Simulation summary

1. Sn2Al2Sr3 in Immm, no. 71: DFT (r2SCAN) cell volume per atom 31.9 Å³ per atom; vs lab value: volume 31.21 Å³/atom (diffraction)
2. Rh6YSi4 in P-6m2, no. 187: DFT (r2SCAN) cell volume per atom 14.4 Å³ per atom
3. ZnTi4N2 in Cmcm, no. 63: DFT (r2SCAN) cell volume per atom 12.3 Å³ per atom
4. Ni7PtSi8 in P-1: DFT (r2SCAN) cell volume per atom 12.3 Å³ per atom
5. InZnTi6 in P-6m2, no. 187: DFT (r2SCAN) cell volume per atom 17.3 Å³ per atom
6. strontium trisulfide (SrS3) in Aea2, no. 41: DFT (r2SCAN) cell volume per atom 25.2 Å³ per atom
7. Zr4MgO9 in C2/m, no. 12: DFT (r2SCAN) cell volume per atom 11.8 Å³ per atom
8. AlMg3 in Pm-3m, no. 221: DFT (r2SCAN) cell volume per atom 20.6 Å³ per atom
9. Bi2GeO5 in Cmc21, no. 36: DFT (r2SCAN) cell volume per atom 14.7 Å³ per atom; vs lab value: volume 14.46 Å³/atom (diffraction)
10. GaTa2 in P42/mnm, no. 136: DFT (r2SCAN) cell volume per atom 16.7 Å³ per atom
11. ordered Ba3Sb0.5P1.5 in P21/m, no. 11: DFT (r2SCAN) cell volume per atom 40.5 Å³ per atom
12. WSi in P213: DFT (r2SCAN) cell volume per atom 14.3 Å³ per atom
13. SnHf in P213, no. 198: DFT (r2SCAN) cell volume per atom 22.5 Å³ per atom; vs lab value: volume 21.88 Å³/atom (diffraction)
14. Cu3Li2 in P-1, no. 2: DFT (r2SCAN) cell volume per atom 13.2 Å³ per atom
15. Hf3SiC2 in P63/mmc, no. 194: DFT (r2SCAN) cell volume per atom 14.5 Å³ per atom
16. CaPtGa in P213: DFT (r2SCAN) cell volume per atom 23.3 Å³ per atom; vs lab value: CaPtGa (Pnma): volume 20.14 Å³/atom (diffraction)
17. In2CdCu2Se5 in C2221, no. 20: DFT (r2SCAN) cell volume per atom 25.4 Å³ per atom
18. rhombohedral antimony triselenide: r2SCAN+rVV10 cell volume per atom 27.2 Å³ per atom; vs lab value: Sb2Se3 (Pnma): volume 27.09 Å³/atom (diffraction)
19. MgZn2Te3 in Cc: DFT (r2SCAN) cell volume per atom 30.3 Å³ per atom
20. GaNb3C in Cmcm, no. 63: DFT (r2SCAN) cell volume per atom 14.9 Å³ per atom
21. Mg2Ir5SiB2 in P4/mbm: DFT (r2SCAN) cell volume per atom 12.6 Å³ per atom; vs lab value: volume 12.56 Å³/atom (diffraction)
22. α-gallium oxyhydroxide in Pnma, no. 62: r2SCAN+rVV10 cell volume per atom 8.1 Å³ per atom; vs lab value: volume 8.21 Å³/atom (303 K, diffraction)
23. Ge3AsP2 in C2/m: r2SCAN+rVV10 cell volume per atom 22.2 Å³ per atom
24. YSr2O3 in Immm, no. 71: DFT (r2SCAN) cell volume per atom 15.8 Å³ per atom
25. Hf4N3 in R3m, no. 160: DFT (r2SCAN) cell volume per atom 13.2 Å³ per atom
26. Zr2Ru5SiB2 in P4/mbm: DFT (r2SCAN) cell volume per atom 13.1 Å³ per atom
27. Ta4Ba3O12 in Im-3m, no. 229: DFT (r2SCAN) cell volume per atom 13.9 Å³ per atom
28. zeta-Ti4N3: DFT (r2SCAN) cell volume per atom 10.7 Å³ per atom
29. CaBi2Ta2O9 in Cmc21: DFT (r2SCAN) cell volume per atom 13.4 Å³ per atom; vs lab value: volume 13.21 Å³/atom (diffraction)
30. CuTiGeAs in P4/nmm, no. 129: DFT (r2SCAN) cell volume per atom 15.2 Å³ per atom
31. GaSrGe in P63/mmc, no. 194: DFT (r2SCAN) cell volume per atom 24.9 Å³ per atom
32. MgSr2TeO6 in C2/m, no. 12: DFT (r2SCAN) cell volume per atom 12.4 Å³ per atom